| Crystal | Space group | Case | Functional | Remark | Result | measured |
|---|---|---|---|---|---|---|
| tantalum titanium carbide (TaTiC<sub>2</sub>) | P-6m2, hexagonal | - | revTPSS | - | DOS within ~0.4 eV of E<sub>F</sub> 0.452 states/eV per atom | - |
| lithium silver oxide (LiAg<sub>3</sub>O<sub>2</sub>) | Pn-3m, cubic | with the lattice vectors of Na<sub>3</sub>LiO<sub>2</sub> | DFT (r2SCAN) | - | mean nearest-neighbor separation 2.307 Å; average Ag-site bond length (4 nearest neighbors) 2.307 Å | - |
| Na2TaNbO6 | P4/mmm | +3.6% uniaxial strain along [110] | DFT (PBE) | - | calculated band gap 1.66 eV | - |
| yttrium lutetium scandium oxide (Y<sub>2</sub>LuScO<sub>6</sub>) | P3m1, trigonal | P3m1 ordered phase, 10% dissimilar pairs | DFT (PBE) | - | average volume per atom 12.9 A^3/atom | - |
| ordered Ta<sub>0.5</sub>Nb<sub>0.5</sub>Al<sub>2</sub> | P2, monoclinic | - | SCAN | doubtful: it includes the strain energy of another functional's geometry | E<sub>f</sub> -0.21 eV atom⁻¹ | - |
| AgCu2Co2 | R3m | - | PET-OMat-S (machine-learned potential) | - | shear modulus (VRH average) 51.15 GPa; Young's modulus (Voigt–Reuss–Hill average) 137.0 GPa; C11 245.2 GPa; C12 121.0 GPa; C13 79.17 GPa; C33 234.3 GPa | - |
| monoclinic InGaO3 | C2/m | - | HSE06@PBE | - | calculated minimum vertical band gap 3.422 eV | band gap = 3.3 eV (β-Ga2O3 type, approximate) |
| PbMgSSe | R3m, rhombohedral | at p = 2 GPa | HSE06@PBE | doubtful: the step to a band edge, which was taken from another method's bands, may not hold here | calculated band gap 2.34 eV | - |
| yttrium scandium indium nitride (YSc<sub>2</sub>In<sub>3</sub>N<sub>6</sub>) | P3m1, trigonal | - | PET-OMAD-S (machine-learned potential) | - | shear modulus (VRH average) 99.85 GPa; Young's modulus (Voigt–Reuss–Hill average) 252.3 GPa; C11 335.2 GPa; C12 112.3 GPa; C13 94.45 GPa; C33 327.4 GPa | - |
| InGa<sub>4</sub>N<sub>3</sub>As<sub>2</sub> | R3m, rhombohedral | - | PET-OMAD-S (machine-learned potential) | - | lowest zone-centre optic mode frequency (negative when imaginary) 42.99 cm-1 | - |
| AuCuSn2 | P-3m1 | -0.8% biaxial strain in the (10-10) plane | DFT (PBE) | - | cell length c 5.293 Å; calculated density 9.690 g cm⁻³; mean nearest-neighbor separation 2.706 Å; shortest Cu–neighbor distance in the first coordination shell 2.646 Å; maximum distance from Cu to its first-shell neighbors 2.775 Å; out-of-plane strain ε<sub>⊥</sub> for the (10-10) orientation 1.033 % | unstrained AuCuSn2 (P-3m1): a = 4.26, c = 5.269 Å (single crystal, X-ray diffraction) |
| ordered Ge<sub>0.125</sub>Si<sub>0.875</sub> | Pm, monoclinic | uniaxially strained by +1.2% along [001] | B3PW91 | - | calculated band gap 1.32 eV | - |